First-principles data

compound, space group, case, functional, remark, volume per atom [Å^3/atom], measured
Bi3SbS4Br4, P1, -1.2% biaxial strain in the (100) plane, r2SCAN+D3(BJ), -, 27.5, -
MgMn3SeSTe2, Pm, -, r²SCAN, not the ground state, 28.1, -
cubic V4TiZr, F-43m, -, HSE, -, 15.3, -
rhombohedral ZnMgO2, R-3m, -, r²SCAN, -, 9.5, -
monoclinic Si6GeCSn4, C2, -, GGA-PBEsol, -, 22.5, -
orthorhombic Ga2S3, Pbcn, -, LDA, -, 17.1, "Ga2S3 (Cc): volume 21.34 Å³/atom (294 K, diffraction)"
trigonal Sn2AuNi, P-3m1, -, GGA-PBEsol, -, 19.2, -
rhombohedral Ga2Hf5C3, R-3m, at 4 GPa, r²SCAN, -, 15.1, -
rhombohedral Ga5As2Sb3, R3m, -, LDA, -, 25.6, -
trigonal Nb3C2, P-3m1, -, rev-vdW-DF2, -, 13.0, -
ZnTe, P63/mmc, -, GGA-PBEsol, -, 22.8, ZnTe (F-43m): volume 28.22 Å³/atom (diffraction)
monoclinic HgCd5S4Se2, C2, -, BEEF-vdW, -, 25.0, -
tetragonal CuBaGe3, I4mm, -, r²SCAN, -, 21.2, -
tetragonal Au2AgAsS4, I-42m, -, GGA-PBEsol, -, 21.7, -
hexagonal Zn3Si, P63/mmc, -, r²SCAN, -, 15.0, -
Mn5Ge, Cmmm, -, GGA-PBEsol, doubtful, 11.1, -
trigonal Zn2STe, P3m1, +1.2% biaxial strain in the (11-20) plane, GGA-PBEsol, -, 23.8, -
CuAl, Pmmn, -, PET-OMAD-S (machine-learned potential), -, 13.2, CuAl (C2/m): volume 14.03 Å³/atom (diffraction)
tetragonal La2MgSiO6, I4/m, -1.2% biaxial strain in the (001) plane, MACE-MPA-0 (machine-learned potential), -, 11.1, -
antifluorite Na2Se, -, -, PET-MAD-S 1.6+D3(BJ) (machine-learned potential), -, 25.1, volume 26.31 Å³/atom (diffraction)
HgZn3SeTe3, R3m, at 1 GPa, HSE, -, 28.4, -
tetragonal IrRu2Sc3, P4/mmm, -, GGA-PBEsol, -, 15.9, -
trigonal Ti3S2Se4, P3m1, +0.5% biaxial strain in the (0001) plane, BEEF-vdW, -, 23.2, -
H2HgNCl, Pmma, +1% uniaxial strain along [010], r2SCAN+rVV10, -, 15.0, -